Computed values

[GFN1-xTB (tight binding)] gamma-trititanium pentaoxide, strained +1.5% in shear between [010] and [100]: energy relative to the unstrained cell = 0.402 meV/atom, shear stress = 0.914 GPa
[TASK] Na2LiSbSe4 (space group #82): calculated band gap = 2.42 eV
[HSE] CPb3 (space group #59): calculated band gap = 0.00 eV
[SevenNet-0 (machine-learned potential)] KRb3I4 (space group #65) (remark: without LO-TO splitting): highest zone-center phonon frequency = 88 cm⁻¹
[r²SCAN] K3AgH4 (space group #44) (remark: doubtful): hole mass (harmonic mean over directions) = 1.477 m_e
[DFT-LDA] KAgC2 (space group P42/mmc) (remark: doubtful: it relaxed to a cell whose proportions differ from the given one's by over 8%): formation energy = 0.52 eV per atom
[GW (G0W0@r2SCAN)] ScNbO4 (space group Cmmm), +1.6% uniaxial strain along [100]: calculated smallest direct gap = 3.651 eV [measured: unstrained ScNbO4 (monoclinic wolframite-type, P2/c): band gap 4.8 eV (powder, UV-vis diffuse reflectance)]
[HSE] CuFeSb (space group #129): net magnetic moment = 0.89 μB per atom [measured: saturation moment per atom 0.5667 μB (polycrystal, 2 K, SQUID magnetometry)]
[GGA-PBEsol] BaFe2Sb4O14 (space group #15): density = 5.267 g/cm³, mean distance to the nearest neighbour = 1.915 Å, lattice constant a = 11.36 Å, lattice constant b = 10.61 Å, lattice constant c = 10.07 Å, β of the conventional cell = 93.76 °
[r²SCAN] NbFe2Pd8 (space group #12): density of states within about 0.4 eV of the Fermi level = 0.646 states/eV per atom, spin polarisation near the Fermi level = -28.70 %, largest spin moment on one atom = 3.498 μB
[r²SCAN] BaAg2Sn3 (space group P6/mmm): volume = 27.0 Å³ per atom
[GGA-PBEsol] CdCrRh4Ga2 (space group #123): shear modulus (Hill average) = 74.74 GPa, Young's modulus (Hill average) = 199.8 GPa, highest zone-centre vibration of the computed cell = 265.0 cm⁻¹, largest spin moment on one atom = 2.481 μB, Poisson's ratio (Hill average) = 0.337, longitudinal speed of sound in a polycrystal = 5.344 km/s
[r²SCAN] Hf4NbC5 (space group I4/m): density of states within about 0.2 eV of the Fermi level = 0.181 states/eV per atom
[r²SCAN] Zr3TiSe8 (space group #71): energy relative to the Cmmm order = 1.063 meV/atom
[GGA-PBEsol] TiPtGeSi (space group #31): formation energy = -0.53 eV per atom
[GGA-PBEsol] Rb3SbF6 (space group #146): volume = 20.7 Å³ per atom
[r²SCAN] CdHg3Zn4Se8 (space group #156), +1.6% biaxial (10-10) strain at constant perpendicular cell length: mean distance to the nearest neighbour = 2.550 Å, shortest distance from Hg to its first shell of neighbours = 2.661 Å, longest distance from Hg to its first shell of neighbours = 2.681 Å
[SevenNet-0 (machine-learned potential)] La5Sb4As (space group #71): formation energy = -1.33 eV per atom
[v2-sregTM] Pt9AuSn2 (space group #123): calculated band gap = 0.00 eV
[PBEsol+DMFT] Mn6Al2BC (space group #166): largest lasting moment of a d shell in the paramagnet = 2.339 μB, largest instantaneous moment of a d shell = 2.869 μB
[GGA-PBEsol] Ag4Sn3Se8 (space group #166), -2.4% biaxial (11-20) strain at constant perpendicular cell length: density of states within about 0.4 eV of the Fermi level = 0.292 states/eV per atom, energy relative to the unstrained cell = 13.69 meV/atom, mean in-plane stress, positive in tension = -3.930 GPa
[GGA-PBEsol] AuZn2Sn (space group #123), with the lattice vectors of AuZn2Ag: density of states within about 0.2 eV of the Fermi level = 0.324 states/eV per atom, elastic constant C11 = 184.9 GPa, elastic constant C12 = 200.3 GPa, elastic constant C13 = 185.5 GPa, elastic constant C33 = 165.3 GPa, elastic constant C44 = 5.13 GPa
[DD-RSH-CAM] K4Cu2AsSb (space group #38): calculated smallest direct gap = 2.178 eV
[sX-LDA] In3Ga2As3Sb2 (space group #119): calculated band gap = 0.00 eV